HSE run on Ga6N5P (R3), neutral vacancy on the Ga sublattice (V_Ga) (site 1 of 4), 24-atom simulation cell finished: calculated gap between the highest occupied and lowest unoccupied levels = 0.000 eV
SevenNet-l3i5 (machine-learned potential) run on VFePt2 (Pmmn) finished: softest optical mode frequency at q = 0 (negative if unstable) = 61.98 1/cm
HSE run on Ru6Al4SiGe (C2/m) finished: calculated band gap = 0.00 eV
HSE run on ZnGaAsS (11-20) surface (R3m), slab thickness = 13.7 Å finished: electron affinity = 3.49 eV
HSE12 run on RbLiSnF6 (P312) finished: calculated smallest direct gap = 8.704 eV
r²SCAN+D3(BJ) run on In3AlN4 (Pm), neutral vacancy on the Al sublattice (V_Al) (site 1 of 2), 32-atom simulation cell finished: net spin magnetization integrated over the cell = 3 μ_B, maximum site-projected spin moment = 0.696 μ_B
r²SCAN run on Y3Zn (P4/mmm), Ga substituting for Zn (Ga_Zn), 1 in every 8 substituted finished: density of states within about 0.4 eV of the Fermi energy = 1.193 states/eV per atom
GGA-PBEsol run on La6IrCo (P-1) finished: lattice parameter a = 6.759 Å, b-axis lattice constant = 6.760 Å, lattice parameter c = 7.597 Å, density ρ = 6.972 g/cm³, ⟨dNN⟩ = 2.747 Å, avg. distance from Co to its 6 NNs = 2.736 Å
HSE run on stannite Cu2CdSnS4, Te substituting for Sn (Te_Sn), 1 in every 4 substituted (remark: doubtful: it includes the strain energy of another functional's geometry) finished: energy of substitution = 2.90 eV
PET-MAD-S 1.6 (machine-learned potential) run on Y3CuAl5 (10-10) surface (P-62m), slab thickness = 6.0 Å finished: surface energy γ = 1.47 J/m2
GGA-PBEsol run on chalcopyrite AgGaS2, I substituting for S (I_S), 1 in every 16 substituted finished: lattice parameter a = 5.691 Å, lattice parameter c = 10.74 Å, mean distance between the dopant and its 4 nearest neighbours = 2.834 Å, volume change per atom = 3.896 %
r²SCAN run on InGaNAs (110) surface (Pmc21), slab thickness = 16.4 Å finished: calculated band gap = 0.57 eV
optB88-vdW run on TiTaMoRh (110) surface (F-43m), slab thickness = 4.4 Å finished: WF = 4.19 eV
HSE run on Co6Ge2Si (P-62m) (remark: doubtful: the cell isn't fully relaxed) finished: calculated band gap = 0.00 eV
r²SCAN run on Hf4Cu4Sn2Si2As3P (Fmm2) finished: density ρ = 9.412 g/cm³, ⟨dNN⟩ = 2.586 Å, lattice parameter a = 7.468 Å, b-axis lattice constant = 7.469 Å, lattice parameter c = 19.20 Å, avg. distance from As to its 8 NNs = 2.653 Å
HSE run on LiFeSn2O6 (C2/c), Ru substituting for Fe (Ru_Fe), 1 in every 4 substituted (remark: not the ground state; doubtful) finished: calculated largest spacing between adjacent energy levels near the Fermi level = 1.743 eV
HSE run on NiO (R-3m), Sc substituting for Ni, 1 in 14 (remark: doubtful: the moment doesn't fit the electron count, so bands are partly filled on this k-mesh) finished: calculated largest spacing between adjacent energy levels near the Fermi level = 4.420 eV, calculated gap between the highest occupied and lowest unoccupied levels = 0.000 eV, net spin magnetization integrated over the cell = 2.25 μ_B, maximum site-projected spin moment = 1.655 μ_B; vs experimental value: undoped NiO (R-3m): band gap 3.5 eV (4 K, optical reflectivity)
GGA-PBEsol run on CuHfNS (R-3m) (remark: without LO-TO splitting) finished: highest optical phonon frequency at Γ = 589 1/cm
r²SCAN+rVV10 run on V3C2 (010) surface (Cmcm), slab thickness = 9.3 Å finished: density of states within about 0.2 eV of the Fermi energy = 0.652 states/eV per atom
TM run on FeCoNi3 (110) surface (I4mm), slab thickness = 6.9 Å finished: WF = 4.74 eV
r²SCAN run on PtCu3 (0001) surface (P63/mmc), slab thickness = 6.3 Å (remark: doubtful) finished: WF = 5.14 eV
HISS run on Rb2PdF3Br (110) surface (Amm2), slab thickness = 7.2 Å (remark: doubtful: the cells may differ in a second way, such as a distortion that only some of them made, so their differences needn't come from the stated change) finished: calculated smallest direct gap = 4.505 eV
vdW-DF2 run on BaMg2AgSi (100) surface (I4mm), slab thickness = 4.5 Å finished: WF = 2.83 eV
HSE run on ZrPdSb (Pnma) finished: density of states within about 0.4 eV of the Fermi energy = 0.371 states/eV per atom